DFT results

## Pb8S3SeTe4 (R-3m), Se_S^{0} defect, simulation box of 32 atoms
r2SCAN results
theoretical widest gap in the density of states around E_F: 0.844 eV
theoretical HOMO-LUMO gap: 0.844 eV

## GdLa3O (Cmmm), Y_Gd defect, 1/6 substitution
PBEsol results
DOS near E_F (about ±0.4 eV): 1.185 states/eV per atom
degree of spin polarisation around E_F: -3.49 %
total magnetization of the cell: 7.273 μB
highest spin magnetic moment among all atomic sites: 7.402 μB

## LaPt2Zn4 (P42/mnm), Ar_i^{0} defect, simulation box of 28 atoms
r2SCAN results
DOS near E_F (about ±0.4 eV): 0.334 states/eV per atom

## Ag5La (F-43m), B_i^{0} defect, supercell of 24 atoms, under lanthanum-rich conditions
OFR2 results
remark: doubtful: it includes the strain energy of another functional's geometry
energy of formation: 1.68 eV

## Co4Ge2Ru3Si2 (P3m1), Pt_Ru defect (7-fold site), 1/9 substitution
PBEsol results
remark: doubtful
total magnetization of the cell: 3.901 μB

## calcium monoaluminate (P21/m)
HSE06 results
theoretical widest gap in the density of states around E_F: 6.909 eV
theoretical HOMO-LUMO gap: 6.909 eV

## Sc2SnN (P63/mmc), (11-20) surface, 4.9 Å film
r2SCAN+SOC results
WF: 2.94 eV

## Ag2AsSbSr (P4/nmm), (100)-oriented surface, 4.6 Å thick layer
HISS results
WF: 4.52 eV

## AlAu2MgZn (P3m1), (11-20)-oriented surface, 8.9 Å thick layer
MVS results
remark: doubtful
DOS near E_F (about ±0.2 eV): 0.295 states/eV per atom

## B2CS (I-42d)
PBEsol results
C13: 108.1 GPa
C33: 478.5 GPa
C44: 249.2 GPa
polycrystalline Poisson's ratio ν (Hill average): 0.130
isotropic aggregate V_P: 12.79 km s⁻¹
polycrystalline shear wave velocity: 8.340 km s⁻¹

## Co4Ta (I4/m)
PBEsol results
DOS near E_F (about ±0.4 eV): 1.340 states/eV per atom
degree of spin polarisation around E_F: -19.51 %
highest spin magnetic moment among all atomic sites: 0.891 μB

## Cl5CoLa4 (C2/m), (010)-oriented surface, 8.7 Å thick layer
HSE06 results
ionization potential (IP): 2.43 eV

## Ag5CuSn2 (Fmm2)
r2SCAN results
DOS near E_F (about ±0.4 eV): 0.263 states/eV per atom

## Ag2MgZn (Fm-3m)
r2SCAN results
unit-cell edge length a: 6.421 Å
experimental value: a = 6.452 Å (diffraction)

## C15 Ni2Zr
PBEsol results
volume per atom: 13.5 Å³/atom
experimental value: volume 13.78 Å³/atom (diffraction)

## Cs2CeBr6 (P-3m1)
SevenNet-l3i5 (machine-learned potential) results
ΔE_f: -1.87 eV/atom

## CoCuRu, (10-10)-oriented film, approximately 9 Å thick
r2SCAN results
remark: doubtful
WF: 4.56 eV

## AgGeRhS4 (Imma)
DD-r2SCANH results
theoretical widest gap in the density of states around E_F: 1.476 eV
theoretical HOMO-LUMO gap: 1.476 eV

## AuSn3Sb (P21/c), (001) surface, 17.8 Å film
r2SCAN+rVV10 results
remark: doubtful
DOS near E_F (about ±0.2 eV): 0.423 states/eV per atom

## AgGaPdPt (P4mm), Al_Ga defect, 1/8 substitution
PET-OMat-S (machine-learned potential) results
energy of substitution: -0.87 eV

## AuSn, (110)-oriented film, ≈15 Å thick, Sn → Bi substitution at the outermost Sn sites
r2SCAN results
theoretical electronic band gap: 0.00 eV

## Co4MnY (F-43m)
r2SCAN results
DOS near E_F (about ±0.4 eV): 0.843 states/eV per atom
degree of spin polarisation around E_F: -62.63 %
highest spin magnetic moment among all atomic sites: 3.976 μB

## AlC2PV4 (P-6m2)
OFR2 results
DOS near E_F (about ±0.2 eV): 0.471 states/eV per atom

## PtPdSe4 (C2/m), sheet, 2 layers
OFR2 results
theoretical electronic band gap: 0.00 eV